Formula  Space group  Case  experiment  Theory  Remark  Result
HgZnS2  P63mc  -  -  PBE+D3(BJ)  -  formation enthalpy -0.53 eV atom⁻¹
Nb3AsP2  C2  +1.6% biaxial strain in the (100) plane  -  r²SCAN  -  unit cell dimension a 4.759 Å; lattice parameter b 11.74 Å; c-axis length 7.660 Å; crystal density 6.822 g/cm3; nearest-neighbor distance averaged over all atoms 2.560 Å; longest As bond length in the first coordination shell 2.649 Å
ordered SnS1.25Se0.75  Cm, no. 8  -  -  GLLB-SC  doubtful  harmonic mean of the directional hole effective masses 0.613 m0
Sr3HfMn2O9  P4mm, no. 99  biaxial ε∥ = -2.25%, (001) plane  -  DFT-LDA  -  net magnetic moment μ 0.01 μ_B/atom
Y2Se3  Pnma, no. 62  -  -  DFT-LDA  doubtful: it includes the strain energy of another functional's geometry  formation enthalpy -1.97 eV atom⁻¹
CsAlOS  Pmm2, no. 25  -  -  GGA-PBE  -  formation enthalpy -1.52 eV atom⁻¹
PtCu6  R-3m, no. 166  biaxial ε∥ = -1%, (0001) plane  -  r²SCAN  -  N(E) within ~0.2 eV of EF 0.311 states/eV per atom; energy difference ΔE with respect to the unstrained lattice 2.838 meV atom⁻¹; mean in-plane stress σ∥ (positive = tensile) -3.454 GPa
GaAl2N3  Immm, no. 71  -  -  GGA-PBE  -  unit cell dimension a 2.928 Å; lattice parameter b 4.139 Å; c-axis length 8.790 Å; crystal density 5.166 g/cm3; nearest-neighbor distance averaged over all atoms 2.043 Å; minimum first-shell coordination distance d_min of Ga 2.070 Å
ZrNb2N3  Immm  on the lattice of TaNb2N3  -  GGA-PBE  -  N(E) within ~0.2 eV of EF 0.383 states/eV per atom
Sn2TaSe3Te3  P3m1  -  -  DFT-LDA  -  N(E) within ~0.2 eV of EF 0.574 states/eV per atom
Hf4PtSi3  Pm, no. 6  -  -  r²SCAN  -  N(E) within ~0.2 eV of EF 0.528 states/eV per atom
ordered In0.5Ga0.5Sb  P3m1, no. 156  -  -  GGA-PBEsol  -  min. optical phonon freq. at Γ (imag. as negative) 31.02 1/cm
Mg2ScBiO6  P4/mmm, no. 123  -  -  GGA-PBE  -  average volume per atom 13.7 Å³/atom
Pb2HfSnO6  Pmm2, no. 25  -  -  GGA-PBEsol  without LO-TO splitting  maximum zone-center phonon frequency (no LO-TO splitting) 728 1/cm
TiSn2Se6  -  2D form, uniaxial Δa/a0 = +3% at fixed transverse dimensions, with a the shortest lattice vector  -  GGA-PBEsol  -  valence band maximum below the vacuum level 5.84 eV
InAl5  C2/m, no. 12  -  -  PBE+D3(BJ)+SOC  -  calculated band gap Eg 0.00 eV
hexagonal-diamond Ge  P63/mmc  -0.8% biaxial strain in the (10-10) plane  -  Tersoff (force field)  -  min. optical phonon freq. at Γ (imag. as negative) 109.9 1/cm
KMo2AgC2  P-6m2  -  -  GGA-PBE  -  average volume per atom 15.8 Å³/atom
K3SbS4  I-43m, no. 217  -  -  MACE-MPA-0 (machine-learned potential)  -  C11 31.96 GPa; C12 3.40 GPa; C44 -1.55 GPa
NiIrCo  P3m1  -  -  GGA-PBE  doubtful  net magnetic moment μ 0.00 μ_B/atom
CuAu-ordered GaP0.5As0.5  -  biaxial ε∥ = -3%, (001) plane  -  SevenNet-0 (machine-learned potential)  without LO-TO splitting  maximum zone-center phonon frequency (no LO-TO splitting) 332 1/cm
ordered Sn0.5Ge0.25Si0.25  R3m, no. 160  -2% [0001] uniaxial strain  -  GGA-PBEsol  -  average volume per atom 28.8 Å³/atom
PbBrI  P3m1  -0.8% biaxial strain in the (0001) plane  -  rev-vdW-DF2  -  average volume per atom 38.4 Å³/atom
Ba2CaIrO6  Fm-3m  +2.4% uniaxial strain along [001]  unstrained Ba2CaIrO6 (Fm-3m): volume 14.63 Å³/atom (298 K, diffraction)  GGA-PBEsol  not the ground state  average volume per atom 14.8 Å³/atom
KMn8O13  R-3  -  -  PBE+U  -  unit cell dimension a 7.837 Å; c-axis length 14.37 Å
W3MoS8  P-6m2  -  -  PBE+D3(BJ)  -  total (electronic + ionic) dielectric constant 12.0
PtTe  R-3m  +2% biaxial strain in the (0001) plane, other dimensions held  -  DFT-LDA  -  N(E) within ~0.2 eV of EF 0.498 states/eV per atom; ⟨vF⟩ 7.520 10⁵ m/s; energy difference ΔE with respect to the unstrained lattice 12.31 meV atom⁻¹; mean in-plane stress σ∥ (positive = tensile) 4.267 GPa
MgCdF4  Cmmm  +1% biaxial strain in the (001) plane  -  PET-MAD-S 1.6 (machine-learned potential)  -  average volume per atom 13.2 Å³/atom
high-temperature clinoenstatite (MgSiO3)  C2/c  -0.5% uniaxial strain along [100]  unstrained MgSiO3 (Pbca): volume 10.40 Å³/atom (diffraction)  GGA-PBE  -  average volume per atom 11.1 Å³/atom
CoCuGeSi  Pm  +0.8% uniaxial strain along [010]  -  GGA-PBEsol  -  N(E) within ~0.2 eV of EF 0.349 states/eV per atom; energy difference ΔE with respect to the unstrained lattice 0.316 meV atom⁻¹; uniaxial stress σ (positive in tension) 0.802 GPa
15R-SiC  -  -  SiC (P3m1): volume 10.34 Å³/atom (diffraction)  PW91  -  average volume per atom 10.7 Å³/atom
MnP-type NiSi  Pnma, no. 62  biaxial ε∥ = +2.4%, (001) plane  unstrained NiSi (Pnma): band gap 0 eV (metallic, no gap)  r²SCAN  -  calculated band gap Eg 0.00 eV